Computed values

Q: What does r2SCAN+rVV10 give for Sr2CaAs2 (No. 72)?
A: The r2SCAN Boltzmann-transport lattice thermal conductivity κl along the best-conducting direction at 300 K is 1.81 W/mK.

Task: estimate the r2SCAN+D4 result for the (011) surface of AcSiSe3 (P21/c).
Answer: ionization potential (IP) 5.17 eV

Q: What does anisotropic Eliashberg theory in r2SCAN give for Hf2PbC (P63/mmc)?
A: The Tc (anisotropic Eliashberg, r2SCAN) is 0.5 K.

Task: estimate the DD-RSH-CAM with spin-orbit coupling result for ZrSiO4 (I41/amd).
Answer: theoretical band-gap energy 8.08 eV
When ZrSiO4 (I41/amd) is measured, the band gap is 7.1 eV (estimate from synchrotron-excited luminescence spectra).

Task: estimate the r²SCAN result for BiCoTeO6 (P-31c).
Answer: electronic dielectric constant 5.79, lowest optical phonon frequency ω_opt(Γ) 77 1/cm and wavenumber of the highest vibrational mode at the Brillouin zone center with TO–LO splitting 711 1/cm

Q: What does r2SCAN0 give for orthorhombic YAlO3 (remark: without LO-TO splitting)?
A: The top zone-centre optical mode is 765 1/cm.

Q: What does r2SCAN+U give for Fe2Ti2O7 (No. 12)?
A: The K0 is 155 GPa.

Q: What does r2SCAN, with independent particles give for In3AsS2 (No. 71)?
A: The film k at 193 nm is 2.04, the index of refraction of the film at 193 nm is 1.15 and the thickness for OD 3 at 193 nm is 55 nm.

Task: estimate the r2SCAN, Reuss's bound at 300 K result for YNi2Ga5 (No. 71).
Answer: r2SCAN Reuss-averaged bulk modulus at 300 K 100.6 GPa

Task: estimate the time-dependent r2SCAN result for Mg3ZrIr4 (No. 123).
Answer: energy loss at the strongest EEL peak by time-dependent density functional theory 22.8 eV

Task: estimate the r²SCAN result for Y2Sc2Tl2O (No. 139).
Answer: cutoff MFP giving half of the total lattice thermal conductivity at 300 K by the BTE with the r2SCAN meta-GGA 65.2 nm and r2SCAN BTE 4ph share of heat-carrying phonon scattering at T = 300 K 8.3 %

Task: estimate the r²SCAN result for Y4NiGa3 (Pmm2).
Answer: K0 72 GPa

Task: estimate the strained cells' stresses (r2SCAN) result for Ba2Zn2Sb2O (No. 194) (temperature: 600, bands: hse06, carriers: holes, doping: 19).
Answer: longitudinal elastic constant cl (input to AMSET) 94 GPa

Q: What does r2SCAN, from the optical spectrum give for TmMg3Au2 (P-62m)?
A: The free-carrier plasma energy is 3.33 eV.

Task: estimate the Boltzmann equation in the hybrid HSE06 result for KSbP2S6 (No. 4).
Answer: off-diagonal share of the lattice thermal conductivity at 300 K in an HSE06 BTE calculation 33.97 %, lattice thermal conductivity anisotropy ratio κ_max/κ_min at 300 K (BTE, HSE06) 1.53, HSE06-BTE phonon thermal conductivity at 300 K, minimised over all directions 0.30 W/mK, average phonon linewidth as a percentage of frequency at 300 K from a BTE calculation at the HSE06 level 5.50 % and HSE06 lattice thermal conductivity κ_lat at 300 K, averaged over x, y and z 0.391 W/mK

Task: estimate the perturbation theory (r2SCAN) result for Cs2SiSe3 (No. 12).
Answer: AMSET input high-frequency relative permittivity 3.7